Simulation summary

Formula, Symmetry, Case, Theory, Remark, Result, experimental value
Mo3Fe3Ge2, "Pmmm, #47", -, GGA-PBE, -, average volume per atom 13.9 Å³/atom, -
In4TeSeS2, P3m1, -, HSE03, -, calculated minimum direct band gap 0.737 eV, -
SnPtS2Se2, "Pm, #6", -, PBE+D3(BJ), doubtful: the gap is so narrow that the bands may be inverted, electron effective mass 0.60 m_0, -
NdGa, "Cmcm, #63", (010) plane strained biaxially by +1%, GGA-PBE, -, a-axis lattice constant 4.588 Å; b 11.22 Å; c-axis lattice parameter 4.231 Å; ρ_calc 6.525 g/cm³; average nearest-neighbor distance ⟨d_NN⟩ 2.929 Å; shortest Ga–neighbor distance in the first coordination shell 2.644 Å, "NdGa (Cmcm): a = 4.435, b = 11.23, c = 4.182 Å (diffraction, on the paper's own axes)"